Computed values

When tetragonal Al3YLa2O9 (P4/mmm, no. 123) is calculated with PBE, the computed smallest direct gap is 3.542 eV.

We ran GW (G₀W₀@PBE) on zinc-blende AlP (F-43m) and found that its computed smallest direct gap is 4.144 eV. Experimentally, it has a smallest direct gap of 3.56 eV (300 K).

We ran HSE06@PBE on tetragonal CaF2 (P4_2/mnm, no. 136) and found that its computed smallest direct gap is 8.924 eV. As measured, CaF2 (Fm-3m) has a smallest direct gap of 12.1 eV (far-UV reflectance).

When rhombohedral Hg3Cu6As4S12 (R3, no. 146) is calculated with r2SCAN0, the computed smallest direct gap is 2.171 eV.

When cubic GeTiO4 (F-43m, no. 216) (using the GeSiO4 cell parameters) is calculated with PBE0, the computed smallest direct gap is 7.755 eV.

When GaAlO3 (R3c) (-0.75% biaxial strain in the (10-10) plane) is calculated with PBE, the computed smallest direct gap is 4.082 eV. Experiment gives GaAlO3 (alloy, R-3c) a band gap of 6.45 eV (film, XPS energy-loss onset).

When Cs2NaAlF6 (Fm-3m) is calculated with AM05, the computed smallest direct gap is 7.655 eV.

When tetragonal TaCs3O8 (I-42m, no. 121) (-1.5% (110) biaxial strain) is calculated with r2SCAN, the computed smallest direct gap is 3.956 eV.

When cubic BeSe (F-43m, no. 216) (using the BeS cell parameters) is calculated with HSE06@PBE, the computed smallest direct gap is 5.975 eV. Measurements on unstrained BeSe (zincblende, F-43m) find a smallest direct gap of 5.5 eV (direct gap at zone centre).

We ran HSE06 on trigonal ordered Si0.5Ge0.5 (P-3m1, no. 164) and found that its computed smallest direct gap is 0.798 eV.

We ran HSE06 on trigonal ordered InTe0.375Se0.375S0.25 (P3m1, no. 156) (shear strain of +4.5% between the [1-100] and [0001] directions) and found that its computed smallest direct gap is 0.688 eV.

We ran GW (G₀W₀@PBE) on alpha-quartz SiO2 (P3221) (+2% biaxial strain in the (0001) plane) and found that its computed smallest direct gap is 8.971 eV. Measurements on unstrained SiO2 (P42/mnm) find an optical gap of 8.75 eV (single crystal, 290 K, optical absorption threshold).